monoclinic K2NaMnO4 in No. 11 by HSE06, on the structure from r2SCAN+U, of the electrons alone, at long wavelengths -> refractive index 1.638, Δn 0.032
orthorhombic YFe5B2(0 1 1) surface in No. 71 by r2SCAN -> surface energy σ 2.48 J m-2
tetragonal BiGa2S4 in No. 126 by r2SCAN+rVV10 -> r2SCAN-BTE κl ∥ a at 300 K 3.47 W/m-K, κL along b at 300 K (r2SCAN, phonon BTE) 3.47 W/m-K, κph ∥ c (300 K, BTE, r2SCAN) 7.53 W/m-K, cutoff MFP giving half of the total lattice thermal conductivity at 300 K by the BTE with the r2SCAN meta-GGA 63.8 nm, isotopically pure average lattice thermal conductivity at 300 K (r2SCAN, BTE) 4.95 W/m-K, Γ_4ph/Γ_total of heat-carrying phonons at 300 K (r2SCAN, BTE) 6.4 %
tetragonal Sr4BiNTe in No. 129 by HSE06 -> computed minimum vertical gap between the valence and conduction bands 1.49 eV
Sr2Hf3O8 in P-1 by HSE06 -> computed minimum vertical gap between the valence and conduction bands 5.39 eV, computed band gap with SOC 5.35 eV, mass density 7.81 g/cc, decomposition energy ΔEd (compound minus competing phases) 58 meV/atom
ZnIn2GeN4 in I-42m by r2SCAN -> largest eigenvalue of κ_lat (r2SCAN, phonon BTE, T = 300 K) 38.94 W/m-K
trigonal ordered Mg0.125Zn0.875O in No. 156 by r2SCAN's bands fitted to HSE06's (with spin-orbit coupling) -> HSE06+SOC band gap of the bands used 2.81 eV
GeSe2 in Fd-3m by r2SCAN -> B0 46 GPa
cubic Cs2HgAsBr6 in No. 225 by r2SCAN+rVV10 -> shear modulus μ 9 GPa, Young's modulus of elasticity 25 GPa
tetragonal Ga4SnSb2Te in No. 121 by HSEsol -> computed minimum vertical gap between the valence and conduction bands 0.81 eV, mass density 5.59 g/cc, decomposition energy ΔEd (compound minus competing phases) 19 meV/atom
BaHgIn in Imm2 by r2SCAN, with independent particles -> k_film(365 nm) 2.94, film RI at 365 nm 1.70
AuCu3-type YIn3 in No. 221 by isotropic Eliashberg theory in r2SCAN -> superconducting critical temperature Tc (isotropic Migdal–Eliashberg, r2SCAN) 1.0 K [experimental value: superconducting temperature = 0.825 K (by heat capacity, on a single crystal)]
Gd2Co2Zn in Immm, (011) surface by r2SCAN -> workfunction 3.63 eV
SrPdAu4 in P-6m2, (11-21) surface by r2SCAN -> surface energy σ 0.96 J m-2
orthorhombic BaCrF5 in No. 19 by HSE06, on the structure from r2SCAN -> high-frequency dielectric constant 2.43
tetragonal LiZn2GaS4 in No. 121 by Boltzmann equation in r2SCAN -> proportion of κL due to wave-like phonon tunnelling at 300 K (Boltzmann equation, r2SCAN) 0.72 %, highest-to-lowest directional ratio of lattice thermal conductivity κl at 300 K obtained by solving the BTE with r2SCAN force constants 1.09, r2SCAN BTE phonon thermal conductivity κph in the direction of poorest heat conduction at 300 K 15.07 W/m-K, ⟨Γ/ω⟩ (phonon BTE, r2SCAN, 300 K) 1.06 %, average lattice thermal conductivity at 300 K (r2SCAN) 15.5 W/m-K
WC-type HfS in P-6m2 by r2SCAN -> volume 17.1 A^3/atom
TlPaO3 in Pm-3m, (100) surface by PBEsol -> surface energy σ 0.75 J m-2
Cu2Sb-type MnAlGe in No. 129 by r2SCAN -> median-to-maximum ratio of the plasma frequencies along the three principal axes 0.98, fraction of incident solar radiation absorbed by a flat surface 50 %, visible light transmittance of a film 200 nm thick 0.00 %, LSPR quality factor −ε′/ε″ (λ = 555 nm) 0.00, reflectance at 555 nm 47 %, variation of reflectance R with polarisation at 555 nm 5 points
NaBa3O2 in P21/m by anisotropic Eliashberg theory in r2SCAN (remark: relaxed again into space group Cmcm) -> superconducting transition temperature from anisotropic Eliashberg theory with the r2SCAN functional 0.0 K
RhPdSn in Pnma by r2SCAN -> shear modulus μ 43 GPa, Young's modulus of elasticity 119 GPa
α-SmB3O6, gap: HSE06, wavelength: 589, thickness: 500 by r2SCAN with independent particles and HSE06's gap, at 589 nm (remark: 4f levels left out) -> refractive index at 589 nm (for photon energies below the direct gap) 1.746, birefringence Δn at 589 nm for a photon energy below the direct gap 0.069
monoclinic Na2MgZr(PO4)2(SO4) in No. 9 by r2SCAN+rVV10 -> shear modulus μ 45 GPa, Young's modulus of elasticity 114 GPa
rhombohedral DyAlCO in No. 166, spin-unpolarized by r2SCAN -> volume 13.3 A^3/atom
rhombohedral Bi2CuFeO6 in No. 146 by HSE06 (remark: without scattering by spins, k-mesh untested) -> κph(300 K) along a from HSE06 Boltzmann transport calculations 3.50 W/m-K, HSE06-BTE κl ∥ b at 300 K 3.50 W/m-K, lattice thermal conductivity along the c axis at 300 K (BTE, HSE06) 2.53 W/m-K, HSE06-BTE average κ_lat at 300 K with no isotope scattering 3.18 W/m-K, κL along the highest-κL direction (BTE, HSE06, 300 K) 3.50 W/m-K
NaInSi2O6 clinopyroxene by the Bethe-Salpeter equation for an X-ray absorption spectrum (on r2SCAN's bands) (remark: at one of O's 3 sites) -> Bethe–Salpeter O 1s photoabsorption cross section at the lowest-energy peak 1.34 Mb
tetragonal Ag2MgSnSe4 in No. 111 by r2SCAN -> volume 27.4 A^3/atom
tetragonal Ga2GeSe in No. 122 by r2SCANh -> high-frequency dielectric constant 11.22, lowest zone-center optical phonon frequency 71 cm⁻¹, max. Gamma-point phonon frequency (incl. LO/TO splitting) 307 cm⁻¹
tetragonal Bi2NiO6 in No. 136 by r2SCANh -> formation enthalpy -1.00 eV/atom
tetragonal FeCo2(1 1 0) surface in No. 139 by r2SCAN -> surface energy σ 2.62 J m-2
rhombohedral ordered ZnTe0.25Se0.75 in No. 160 by r2SCAN -> net spin moment 0.00 Bohr magnetons per atom
RbScO2 in P63/mmc by r2SCAN -> volume 14.6 A^3/atom [experimental value: volume = 14.63 Å³/atom (diffraction)]